DFT results

TiAl2 (I4/mmm) by DFT (PBE) => density of states within about 0.2 eV of the Fermi energy 0.517 states/eV per atom, average Fermi velocity 4.600 10⁵ m/s
ordered Sc0.5Al0.5N (P-4m2), (100) biaxial strain, ε = +1.5% by DFT (PBEsol) => cell volume per atom 13 Å³/atom
AlB2-type ZrB2 (P6/mmm) by RPBE => density of states within about 0.2 eV of the Fermi energy 0.103 states/eV per atom
K2CuBr4 (P4/mmm) by DFT (PBEsol) (remark: doubtful) => magnetic moment 0.1 μB/atom
Ni2TlS2 (I4/mmm) by DFT (PBE) => density of states within about 0.2 eV of the Fermi energy 0.962 states/eV per atom
D019 Ti3Al, P = 4.5 GPa by EAM (force field) => cell volume per atom 17 Å³/atom [experiment: Ti3Al (P63/mmc) at ambient pressure: volume = 16.72 Å³/atom (300 K, diffraction)]
rocksalt InTe, P = 8 GPa by r2SCAN meta-GGA => density of states within about 0.2 eV of the Fermi energy 0.400 states/eV per atom, average Fermi velocity 11.11 10⁵ m/s, isotropically averaged Drude plasma energy 7.434 eV, ρ0λ averaged over transport directions 11.09 10⁻¹⁶ Ω m²
antiperovskite Ca3NSb, -3% biaxial (111) strain at constant perpendicular cell length by PBE0@PBE => theoretical smallest direct gap 1.832 eV
LiAg3 (Pm-3m) by r2SCAN+D4 (remark: doubtful: the cell and its end members may not have kept one structure) => mixing energy relative to Li and Ag in the Fm-3m structure -96.53 meV atom⁻¹
C40 CrSi2 (P6_222) by PET-OMAD-S (machine-learned potential) => B0 202 GPa [experiment: bulk modulus = 172 GPa (single crystal)]
AlNbCP (P3m1) by vdW-DF-C09 => density of states within about 0.2 eV of the Fermi energy 0.350 states/eV per atom, average Fermi velocity 5.345 10⁵ m/s
cuprite (Cu2O), (001) biaxial strain, ε = +0.5% by RPBE => average electron effective mass 0.95 m0 [experiment: unstrained Cu2O (Pn-3m): electron mass = 0.96 m_e]